Simulation summary

SnTl2NiSc5 in Cmcm | DFT (r2SCAN) | net spin moment 0.00 Bohr magnetons per atom
LaAcS3 in Pnma | hybrid DFT (HSE06) | calculated E_g 1.95 eV
Na6C2O7 in P-6 | a learned potential, which relaxed it where DFT didn't | equilibrium volume predicted by a machine-learned interatomic potential 12.73 Å³ per atom | E_form (relaxed and evaluated with an ML potential) -1.816 eV/atom | ML-predicted energy above hull at the ML-relaxed geometry 36 meV/atom
MgVO4H2 in P21212 | hybrid DFT (HSE06) | calculated E_g (direct) 2.33 eV
3R-Ta2CS2 | DFT-PBE | enthalpy of formation -0.91 eV/atom
Zn3K2S4 in Ibam | DFT-PBE | net spin moment 0.00 Bohr magnetons per atom
Mn11Co4O24 in Cm | r²SCAN+U | density 5.05 g/cm³ | formation energy with respect to competing phases 6 meV/atom
Co2Cs2Se2Cl in I4/mmm | r²SCAN+rVV10 (remark: the magnetic order is undecided) | net spin moment 0.71 Bohr magnetons per atom
MgCoSe2 in R3m | r²SCAN+rVV10 | maximum local moment m_max 2.37 Bohr magnetons | μ_0M 0.00 T | energetic preference for ferromagnetism over the lowest-lying alternative ordering -82 meV per magnetic atom
CrTiSc2C4 in Immm, no spin | DFT (r2SCAN) | density 4.61 g/cm³ | cohesive energy E_c 6.33 eV/atom | N(E_F) 0.25 per eV per atom
AgScZrSe4 in Imma | DFT-PBE | density 5.18 g/cm³ | formation energy with respect to competing phases 2 meV/atom | cohesive energy E_c 4.55 eV/atom
KLi3PbO4 in P-1 | DFT-PBE | volume per atom 12.8 Å³ per atom [measured: volume = 12.34 Å³/atom (diffraction)]
Sr2NiIrO6 in P21/c | DFT (r2SCAN) | μ_0M 0.48 T | energetic preference for ferromagnetism over the lowest-lying alternative ordering 7 meV per magnetic atom
Fe2Rb5O3Br5 in R-3m | r²SCAN+rVV10 | maximum local moment m_max 3.36 Bohr magnetons | μ_0M 0.00 T | energetic preference for ferromagnetism over the lowest-lying alternative ordering -555 meV per magnetic atom
InPtNb in F-43m | DFT (r2SCAN) | density 11.02 g/cm³ | formation energy with respect to competing phases 11 meV/atom | cohesive energy E_c 5.38 eV/atom
Sb2O3 in Pnnm | r²SCAN+rVV10 | net spin moment 0.00 Bohr magnetons per atom